First-principles data

MACE-MPA-0 (machine-learned potential) predicts that monoclinic ordered Ge₁.₅Si₁.₅N₄ (Pm, No. 6) (-1% strain applied along the [001] axis) has a volume of 11.5 A^3/atom.
As measured, unstrained LiTaO3 (R3c) has a volume of 10.56 Å³/atom (diffraction). PBE predicts that ferroelectric LiTaO3 (R3c) (-1.2% biaxial strain in the (0001) plane) has a volume of 10.7 A^3/atom.
PET-OMat-S (machine-learned potential) gives TiNbO4 (Cmmm) a volume of 11.5 A^3/atom.
PBEsol gives tetragonal BaCuPbO₄ (I4mm, No. 107) (+2.25% (100) biaxial strain) a volume of 14.1 A^3/atom.
PBEsol predicts that rhombohedral ordered Sc₀.₄In₀.₂Al₀.₄N (R-3m, No. 166) (+1.5% (0001) biaxial strain) has a volume of 10.6 A^3/atom.
PBEsol predicts that rhombohedral YAgOSe (R3m, No. 160) (at 8 GPa) has a volume of 16.6 A^3/atom.
PBE predicts that tetragonal ordered Ba₀.₅Sr₀.₅HfO₃ (P4/mmm, No. 123) (+1% (001) biaxial strain) has a volume of 14.7 A^3/atom.
PBE+D3(BJ) predicts that Al3PAs2 (P3m1) (+1.2% biaxial strain in the (0001) plane) has a volume of 22.3 A^3/atom.
PBE gives NiAgGa2 (Amm2) a volume of 17.3 A^3/atom.
r2SCAN gives SnSi4Ge11 (Pm) (+1% biaxial strain in the (010) plane) a volume of 23.1 A^3/atom.
PBE predicts that tetragonal ScMgBiSb (P4/nmm, No. 129) has a volume of 25.5 A^3/atom.
PBEsol gives hexagonal Ti₃Ge₂Si (P6₃/mmc, No. 194) a volume of 17.0 A^3/atom.
PET-OMAD-S (machine-learned potential) gives orthorhombic Sn₂CGe (Pmm2, No. 25) (remark: doubtful: it relaxed to a cell whose proportions differ from the given one's by over 8%) a volume of 21.7 A^3/atom.
PBEsol gives monoclinic ordered Hf₀.₅Zr₀.₅O₂ (Pc, No. 7) (+0.5% (001) biaxial strain) a volume of 11.1 A^3/atom.
SCAN gives tetragonal ordered PbZr₀.₅Ti₀.₅O₃ (P4mm, No. 99) a volume of 13.6 A^3/atom.
PET-OMat-S+D3(BJ) (machine-learned potential) predicts that monoclinic ScGaO₃ (C2/m, No. 12) (-3% strain applied along the [100] axis) has a volume of 11.8 A^3/atom.
PBEsol gives orthorhombic Zr₂VRu₃Si₃ (Amm2, No. 38) a volume of 14.8 A^3/atom.
r2SCAN gives monoclinic ordered In₀.₂Al₀.₈P₀.₅Sb₀.₅ (Cm, No. 8) a volume of 25.6 A^3/atom.
PBEsol gives monoclinic Ir₂PtPdSi₄ (Pm, No. 6) (-1.2% (001) biaxial strain) a volume of 14.2 A^3/atom.
bond-order (force field) predicts that trigonal ordered Cd₀.₅Zn₀.₅Te (P3m1, No. 156) (+2% (0001) biaxial strain) has a volume of 31.5 A^3/atom.
PBEsol gives In2HfSiO7 (Cm) a volume of 13.5 A^3/atom.
PBEsol gives Ta3SnTe6 (P63/mcm) a volume of 28.3 A^3/atom.
SevenNet-l3i5 (machine-learned potential) gives Cs2Pb2F3Br3 (Pmm2) a volume of 34.4 A^3/atom.
PET-OMAD-S (machine-learned potential) predicts that rhombohedral ordered Al₀.₅In₁.₅O₃ (R3, No. 146) has a volume of 11.6 A^3/atom.